Ti3FeRh2 [P4/mmm]; GGA-PBEsol; N(E) within ~0.2 eV of EF: 0.912 states/eV per atom; Voigt–Reuss–Hill shear modulus: 67.00 GPa; aggregate Young's modulus Y (VRH): 181.6 GPa; elastic stiffness c11: 343.5 GPa; elastic stiffness c12: 113.3 GPa; elastic stiffness c13: 172.5 GPa
indium tantalate [C2/m]; r²SCAN; average volume per atom: 14 Å3/atom [measured: InTaO4 (P2/c): volume = 11.98 Å³/atom (diffraction)]